According to r2SCAN meta-GGA, half-Heusler ZrPdSn has a bulk modulus of 129 GPa. According to r²SCAN+rVV10, Y₄HgSe₂ (Cmcm, no. 63) has a bulk modulus of 73 GPa. At the r²SCAN+rVV10 level, BaLa₃Se₄ (P6₃/mmc, no. 194) shows a bulk modulus of 65 GPa. At the r2SCAN meta-GGA level, Ba₃ZnGe₂ (Pnma, no. 62) shows a bulk modulus of 27 GPa. At the r²SCAN+rVV10 level, Ca₃EuO₄ (P4/mmm, no. 123) shows a bulk modulus of 116 GPa. According to r²SCAN+rVV10, SrGaSn (P6₃/mmc, no. 194) has a bulk modulus of 45 GPa. At the r2SCAN meta-GGA level, ordered Zr₀.₈₇₅Ti₀.₁₂₅O₂ (P1, no. 1) shows a bulk modulus of 135 GPa. According to r2SCAN meta-GGA, V4W3Al (R3m) has a bulk modulus of 205 GPa. At the r2SCAN meta-GGA level, HfNb₅C₆ (C2/m, no. 12) shows a bulk modulus of 301 GPa. According to r2SCAN meta-GGA, rock-salt magnesium sulfide has a bulk modulus of 80 GPa. When MgS (Fm-3m) is measured, the bulk modulus is 78.9 GPa (powder, high-pressure equation of state). At the r2SCAN meta-GGA level, Mg7WBe8Si16P32 (I-4) shows a bulk modulus of 89 GPa. According to r²SCAN+rVV10, Na₂NbI₆ (P321, no. 150) has a bulk modulus of 16 GPa. According to r²SCAN+rVV10, ordered Cd₀.₂Zn₀.₈Se (R3m, no. 160) has a bulk modulus of 64 GPa. At the r2SCAN meta-GGA level, Co₂Sn₃Te₃ (R3̄, no. 148) shows a bulk modulus of 80 GPa. According to r2SCAN meta-GGA, Zr8O2N3 (C2/m) has a bulk modulus of 186 GPa. At the r²SCAN+rVV10 level, lead formate (P2₁2₁2₁, no. 19) shows a bulk modulus of 41 GPa.